First-principles data

Q: What does r2SCAN meta-GGA give for an ultrathin sheet of MoTaSe<sub>4</sub> (remark: doubtful)?
A: The near-Fermi-level density of states (DOS, window half-width ≈ 0.4 eV) is 0.455 states/eV per atom.

Q: What does DFT-LDA give for the (11-20) surface of alpha-NiS (6.8 Å film)?
A: The calculated energy band gap is 0.0 eV.
As measured, bulk NiS (hexagonal NiAs-type, low-temperature phase, P63/mmc) has a band gap of 0.15 eV (single crystal, optical reflectivity).

Task: estimate the DFT (PBEsol) result for the (0001) surface of α-Ti (space group P63/mmc) (11.5 Å film).
Answer: near-Fermi-level density of states (DOS, window half-width ≈ 0.2 eV) 1.420 states/eV per atom

Task: estimate the revPBE+D3(BJ) result for BiSb<sub>3</sub>Te<sub>6</sub> (space group R3m, No. 160).
Answer: calculated E<sub>LUMO</sub> − E<sub>HOMO</sub> 0.018 eV

Task: estimate the revPBE result for Ni<sub>3</sub>CoMoV (space group C2, No. 5).
Answer: near-Fermi-level density of states (DOS, window half-width ≈ 0.4 eV) 1.020 states/eV per atom and enthalpy of mixing ΔH<sub>mix</sub> from the C2/m end members VMoNi<sub>4</sub> and VMoCo<sub>4</sub> 10.31 meV per atom

Q: What does DFT (PBEsol) give for a Sn dopant on a Sb site in B1 YSb (25% Sn)?
A: The near-Fermi-level density of states (DOS, window half-width ≈ 0.4 eV) is 0.348 states/eV per atom.

Q: What does DFT (PBE) give for Al$_{4}$BiAs$_{2}$Sb (space group R3m, rhombohedral)?
A: The volume is 27 Å³ per atom.

Q: What does DFT (PBEsol) give for the (110) surface of B2 CsCl (5.8 Å film)?
A: The calculated energy band gap is 4.5 eV.
When bulk CsCl (Pm-3m) is measured, the band gap is 8.2 eV.

Q: What does DFT (PBE) give for the (100) surface of Cu2ZnPbS4 (space group I-4) (5.5 Å film)?
A: The EA is 4.3 eV.

Q: What does HSE06 hybrid DFT give for In<sub>2</sub>CdSe<sub>3</sub>S (space group P1, No. 1) (remark: doubtful: it includes the strain energy of another functional's geometry)?
A: The enthalpy of mixing ΔH<sub>mix</sub> from the I-4 end members CdIn<sub>2</sub>Se<sub>4</sub> and CdIn<sub>2</sub>S<sub>4</sub> is 1.894 meV per atom.

Task: estimate the DFT (PBE) result for Ru<sub>2</sub>Mg<sub>3</sub> (space group P4<sub>1</sub>32, No. 213).
Answer: near-Fermi-level density of states (DOS, window half-width ≈ 0.4 eV) 0.510 states/eV per atom

Task: estimate the DFT (PBE) result for a Sb dopant on a Si site in beta-Si<sub>3</sub>N<sub>4</sub> (space group P6<sub>3</sub>/m, No. 176) (1 in 18).
Answer: total spin moment per cell 1 μ_B and max. atomic spin moment m<sub>s</sub> 0.283 μ_B

Task: estimate the DFT (PBEsol) result for FeCo (space group R-3m).
Answer: calculated energy band gap 0.0 eV
Experiment gives FeCo (phase not stated) a band gap of 0 eV (metallic, no gap).

Q: What does r2SCAN meta-GGA give for the (001) surface of Ruddlesden-Popper MnSr<sub>2</sub>O<sub>4</sub> (12.5 Å film) (remark: not the ground state)?
A: The EA is 3.7 eV.

Task: estimate the DFT (PBEsol) result for the (11-20) surface of MgZn2Te3 (space group P3m1) (4.4 Å film).
Answer: valence band maximum below the vacuum level 5.6 eV

Q: What does DFT-LDA give for a (010) thin film of CaF<sub>2</sub> (about 8 Å thick, with Br for the outermost F)?
A: The valence band maximum below the vacuum level is 6.2 eV.

Task: estimate the WC result for TiZrNb<sub>2</sub>O<sub>8</sub> (space group I4/mmm, No. 139).
Answer: max. atomic spin moment m<sub>s</sub> 0.509 μ_B

Q: What does rev-vdW-DF2 give for an ultrathin sheet of BN (space group Fmm2, No. 42) (3 layers)?
A: The valence band maximum below the vacuum level is 5.9 eV.

Q: What does DFT-LDA give for an ultrathin sheet of NbSe<sub>2</sub>Br<sub>2</sub> (space group P-1, No. 2) (2 layers)?
A: The EA is 4.5 eV.

Task: estimate the DFT (PBE) result for the (100) surface of ordered Si<sub>1.5</sub>Ge<sub>0.5</sub>C (space group I-4m2, No. 119) (9.8 Å film) (remark: doubtful: it includes the strain energy of another functional's geometry).
Answer: surface formation energy 1.0 J/m^2

Task: estimate the PET-MAD-S 1.6 (machine-learned potential) result for the (111) surface of Ir<sub>3</sub>Mo (space group Pm-3m, No. 221) (8.9 Å film).
Answer: surface formation energy 2.6 J/m^2

Task: estimate the r²SCAN+rVV10 result for the (010) surface of MoWGeSi<sub>3</sub> (space group Amm2, No. 38) (9.1 Å film).
Answer: work function Φ 4.4 eV

Q: What does HSE06 hybrid DFT give for a Ga dopant on a Sn site in SnGe<sub>2</sub>O<sub>6</sub> (space group C2/c, No. 15) (1 in 4)?
A: The calculated largest eigenvalue gap in the neighborhood of the Fermi level is 3.587 eV, the calculated E<sub>LUMO</sub> − E<sub>HOMO</sub> is 0.599 eV, the total spin moment per cell is 1 μ_B and the max. atomic spin moment m<sub>s</sub> is 0.348 μ_B.

Q: What does DFT (PBEsol) give for the (110) surface of α-InCuSe<sub>2</sub> (8.2 Å film)?
A: The calculated smallest direct gap is 0.661 eV.
In the lab, bulk InCuSe2 (chalcopyrite, I-42d) shows a band gap of 1.02 eV (300 K).

Q: What does r2SCAN meta-GGA give for the (001) surface of MgF<sub>2</sub> (space group Pa-3, No. 205) (9.9 Å film)?
A: The surface formation energy is 1.0 J/m^2.

Task: estimate the HSE06@PBE result for ordered Al<sub>0.75</sub>Ga<sub>0.25</sub>P (space group P6<sub>3</sub>mc, No. 186).
Answer: calculated energy band gap 2.2 eV

Q: What does DFT (PBEsol) give for the neutral Al vacancy in InAl<sub>2</sub>Y<sub>3</sub>N<sub>6</sub> (space group P31m, No. 157) (36-atom cell)?
A: The mean radial shift ⟨Δr⟩ of the defect's first neighbours (negative if inward) is 0.381 angstrom and the maximum host-atom displacement is 0.538 angstrom.

Q: What does RPBE give for a Sc dopant on a W site in a sheet of WTe<sub>2</sub> (1 in 12) (remark: doubtful: it includes the strain energy of another functional's geometry)?
A: The energy of substitution is -1.0 eV.

Task: estimate the PET-OMat-S (machine-learned potential) result for a Si dopant on a Ge site in SnZn<sub>2</sub>GeO<sub>6</sub> (space group R3, No. 146) (1 in 4).
Answer: energy of substitution -2.5 eV

Task: estimate the revPBE+D3(BJ) result for a (10-10) film of LiCl (about 14 Å thick, with Br for the outermost Cl).
Answer: EA 1.4 eV

Q: What does r²SCAN+rVV10 give for Mo<sub>3</sub>TiS<sub>8</sub> (space group P-6m2, No. 187)?
A: The heat of formation is -1.1 eV per atom.

Task: estimate the DFT (PBEsol) result for the neutral Al vacancy (5-fold site) in Al<sub>4</sub>Ba (space group I4/mmm, No. 139) (under +1.5% of biaxial strain in the (001) plane, 25-atom cell, Al-rich) (remark: doubtful: it includes the strain energy of another functional's geometry).
Answer: E<sub>f</sub> 1.2 eV